DFT results

Within DFT-PBE, rock-salt strontia is found to have a computed energy band gap of 3.37 eV. In the lab, it shows a band gap of 5.8 eV.
Within DFT (LDA), Al3BN2P2 (P-4m2) is found to have a Debye temperature (elastic) of 819.5 K.
Within DFT-PBEsol, tetragonal potassium tetrabromopalladate (P4/mmm, no. 123) is found to have a G_Hill of 7.02 GPa, an isotropic Young's modulus in the Voigt–Reuss–Hill (VRH) scheme of 17.68 GPa, a single-crystal elastic constant C11 of 27.36 GPa, a single-crystal elastic constant C12 of 4.88 GPa and a single-crystal elastic constant C13 of 6.56 GPa.
cubic Pb₄TeSe₃ (Pm3̄m, no. 221) was studied in GFN1-xTB (tight binding), where its bulk modulus equals 98 GPa.
Within DFT-PBEsol, CaMgGe2O6 (R-3) is found to have a heat of formation of -2.32 eV atom⁻¹.
Within SevenNet-l3i5 (machine-learned potential), tetragonal VZrC₂ (P4/mmm, no. 123) is found to have a lowest zone-centre optic mode frequency (negative when imaginary) of -152.0 cm⁻¹.
Within HSE06@PBE, tetragonal barium trisulfide (P4̄2₁m, no. 113) is found to have a computed energy band gap of 2.40 eV. In experiments on BaS3 (P-421m), the band gap is 2.51 eV (nanostructure, diffuse reflectance).
HfTiH4 (P4/mmm) was studied in PET-OMAD-S (machine-learned potential) (remark: doubtful: it relaxed to a cell whose proportions differ from the given one's by over 8%), where its bulk modulus equals 143 GPa.
Within PET-MAD-S 1.6 (machine-learned potential), 2H-SiC (P63mc) is found to have an average lattice thermal conductivity at 300 K of 465.1 W/mK, a 300 K lattice thermal conductivity (LTC) transverse to the c axis of 488.3 W/mK, a lattice thermal conductivity κL along c at 300 K of 418.9 W/mK and an average κL at 300 K (isotopically pure) of 511.1 W/mK. As measured, SiC (4H, P63mc) has a thermal conductivity of 5 W/(cm K), or 500 W/(m K) and a thermal conductivity of 345 W/(m K) (single crystal, along c, 300 K, semi-insulating). As measured, SiC (α, P63mc) has a thermal conductivity of 490 W/(m K) (in the basal plane).
CdIrSi3 (I4mm) was studied in AM05, where its heat of formation equals -0.19 eV atom⁻¹.
rocksaline MoMgN₂ (at 16 GPa) was studied in DFT-PBEsol, where its mean atomic volume equals 9.1 Å^3/atom. As measured, MoMgN2 (P63/mmc) at ambient pressure has a volume of 9.68 Å³/atom (298 K, diffraction).
monoclinic sodium (C2/m, no. 12) was studied in PET-OMAD-S (machine-learned potential) (remark: doubtful), where its bulk modulus equals 8 GPa. In the lab, Na (bcc, Im-3m) shows a bulk modulus of 6.4 GPa.